compound, space group, system, measured, theory, remark, result
O₈ScTa₂Y, No. 5, under +4.5% shear between [100] and [010], -, GGA-PBE, doubtful, conduction-band effective mass 1.51 m_e
CaIn₂PSb, No. 186, -, -, GGA-PBE, -, Hill-averaged shear modulus G_H 23.82 GPa; polycrystalline Young's modulus (Hill) 59.98 GPa; elastic constant C11 73.86 GPa; elastic constant C12 24.03 GPa; elastic constant C13 26.02 GPa; elastic constant C33 73.82 GPa
AlInO₆Zn₃, No. 160, at 2.5 gigapascals, -, GGA-PBEsol, -, cell length a 3.280 Å; cell length c 41.49 Å; D_calc 5.594 g cm⁻³; average nearest-neighbor distance 1.965 Å; d_min(O–first shell) 1.919 Å; longest center-to-vertex distance in the O coordination polyhedron 2.154 Å
wurtzite magnesium telluride, -, "(0001) biaxial strain, ε = -4.5%", unstrained MgTe (P63mc): volume = 33.00 Å³/atom (diffraction), MACE-MPA-0+D3(BJ) (machine-learned potential), -, atomic volume 31.3 Å^3/atom